Computed values

When CdSiN2 [I-42d] (-2.25% biaxial strain in the (001) plane) is calculated with DFT-PBEsol, the calculated minimum direct energy gap is 2.364 eV.
When Mg2CdZn2Te5 [I-4m2] is calculated with DFT-PBEsol, the static relative permittivity is 10.1.
When ZrAg5 [P4/mmm] is calculated with PET-OMat-S (machine-learned potential), the lowest Γ-point phonon frequency excluding acoustic modes (imaginary reported as negative) is 57.79 cm^-1.
When zinc-blende CdO is calculated with DFT-PBEsol, the Γ-point frequency of the computational cell's topmost phonon branch is 456.5 cm^-1.
When MgCdHg2SeTe3 [Cm] is calculated with DFT-PBEsol, the isotropic aggregate V_S is 1.407 km/s and the elastic-constant Debye temperature T_D is 147.6 K.
When GeSiC [P3m1] (at 3 GPa) is calculated with DFT (LDA), the volume per atom is 13.2 Å³ per atom.
When Ta3Fe [P4/mmm] is calculated with hybrid DFT (HSE06), the lowest Γ-point phonon frequency excluding acoustic modes (imaginary reported as negative) is 105.3 cm^-1.
We ran r2SCAN+SOC on La3YIn2Se3S3 [Cm] and found that its formation energy is -1.76 eV/atom.
We ran rMS-RPBEl on HfZrTi2As2 [I4mm] (at 5 GPa) and found that its volume per atom is 16.9 Å³ per atom.
When HfRu2Sn [Fm-3m] (on the lattice of TiRu2Sn) is calculated with hybrid DFT (HSE06) (remark: doubtful), the calculated band gap E_g is 0.41 eV.
When MoTi3Si4 [Pmm2] is calculated with DFT (LDA), the calculated band gap E_g is 0.00 eV.
When LuGaSe2 [Pm] is calculated with DFT (r2SCAN), the calculated band gap E_g is 0.50 eV.
When Ca2MoO5 [C2] is calculated with hybrid DFT (HSE06), the formation energy is -2.61 eV/atom.
Experiment gives AgAlO2 (Pna21) a band gap of 2.8 eV (powder). When 2H delafossite AgAlO2 is calculated with GW (G0W0@HSE06), the calculated band gap E_g is 3.40 eV.
We ran DFT (r2SCAN) on ZnZr3 [P-6m2] and found that its in-plane ρ_0 × λ (⊥ c) is 10.57 10⁻¹⁶ Ω m² and its product of resistivity and electron mean free path along the c direction is 13.87 10⁻¹⁶ Ω m².
When AlGaV2O8 [Cm] is calculated with AM05, the volume per atom is 11.1 Å³ per atom.